According to r2SCAN+rVV10, Zr2N2O [C2/m] has an atomic volume of 14.6 A^3/atom.
As measured, AgGaSe2 (I-42d) at ambient pressure has a volume of 24.26 Å³/atom (diffraction). According to r²SCAN, chalcopyrite AGSe (at 6 GPa) has an atomic volume of 22.8 A^3/atom.
According to r²SCAN, PtPdNi4 [F-43m] has an atomic volume of 12.1 A^3/atom.
At the PBEsol level, Cd2As3P [C2, no. 5] shows an atomic volume of 23.9 A^3/atom.
At the MS1 level, ScHfAl4 [F-43m, no. 216] shows an atomic volume of 17.6 A^3/atom.
At the HSE06 level, Co2FeAl [Fm-3m, no. 225] (-3% (001) biaxial strain) shows an atomic volume of 11.1 A^3/atom.
Experimentally, unstrained Mg2GeO4 (Fd-3m) has a volume of 10.01 Å³/atom (diffraction). According to LDA, Mg2GeO4 [Fd-3m] (-2% biaxial strain in the (001) plane) has an atomic volume of 9.5 A^3/atom.
According to MACE-MPA-0 (machine-learned potential), ScGaAl [P4/nmm, no. 129] has an atomic volume of 18.1 A^3/atom.
According to PET-MAD-S 1.6 (machine-learned potential), HfZrO4 [Cmmm] has an atomic volume of 12.7 A^3/atom.
According to HSE06, SrMg2Ag3 [P6/mmm] has an atomic volume of 23.4 A^3/atom.
According to HSE06, YZn2AlSi [Imm2] has an atomic volume of 17.8 A^3/atom.
According to SG4, Y2S [P4/nmm, no. 129] has an atomic volume of 25.0 A^3/atom.
According to MS0, TiVCo2Bi2 [P-4m2] (remark: doubtful) has an atomic volume of 18.0 A^3/atom.
According to PBEsol, BaSn2Ge2 [I4/mmm, no. 139] has an atomic volume of 27.6 A^3/atom.
Experimentally, NiB (Cmcm) has a volume of 8.02 Å³/atom (diffraction). At the r2SCAN+rVV10 level, nickel monoboride [C2/m, no. 12] shows an atomic volume of 8.6 A^3/atom.
At the HSE06+D3 level, HgB2C8N8 [P-3m1, no. 164] shows an atomic volume of 16.7 A^3/atom.
According to LDA, VAg3Cu2 [P4/mmm] (remark: not the ground state; doubtful) has an atomic volume of 13.8 A^3/atom.
According to HSE06, La2GaAl2Ge [P-6m2, no. 187] (+1% (0001) biaxial strain) has an atomic volume of 24.3 A^3/atom.
At the PET-OMat-S (machine-learned potential) level, Cu2SiO4 [I-42d] shows an atomic volume of 11.5 A^3/atom.
Experimentally, Pt (Fm-3m) has a volume of 15.09 Å³/atom (diffraction). According to LDA, platinum [I4/mmm, no. 139] has an atomic volume of 14.8 A^3/atom.
According to HSE06+D3, α-krypton difluoride (at 4 GPa) has an atomic volume of 16.0 A^3/atom.
According to r2SCAN+D3(BJ), Cu2SbNS8 [C2] has an atomic volume of 23.2 A^3/atom.
Experimentally, unstrained Ag3In (Pm-3m) has a volume of 17.79 Å³/atom (diffraction). At the LAK level, α′-Ag3In [Pm-3m] (-0.5% uniaxial strain along [111]) (remark: doubtful: the k-mesh, or the interpolation on it, may be too coarse) shows an atomic volume of 20.5 A^3/atom.
At the r2SCAN+D3(BJ) level, LaClBrI [R3m, no. 160] shows an atomic volume of 34.7 A^3/atom.
According to r²SCAN, Lu2ZnIn [P4/mmm, no. 123] has an atomic volume of 22.6 A^3/atom.
At the PBEsol level, CaLaRhPd [C2, no. 5] (remark: doubtful: it relaxed to a cell whose proportions differ from the given one's by over 8%) shows an atomic volume of 22.6 A^3/atom.
According to r²SCAN, Sr2NiCuSb2 [P-6m2] (-2.4% biaxial strain in the (0001) plane) has an atomic volume of 24.9 A^3/atom.
According to PBEsol, CoNiGeSi3 [R3m, no. 160] (ε_[0001] = +1.6%, uniaxial) has an atomic volume of 13.3 A^3/atom.
At the AM05 level, Ti2IrSi2 [Immm, no. 71] shows an atomic volume of 14.5 A^3/atom.
At the r2SCAN+D3(BJ) level, Y2TiNbGe2 [P-4m2] shows an atomic volume of 20.7 A^3/atom.
According to HSEsol, MnCu5 [Cmmm, no. 65] has an atomic volume of 12.2 A^3/atom.
At the r²SCAN level, Ga2AlP3 [Cmc2_1, no. 36] shows an atomic volume of 20.4 A^3/atom.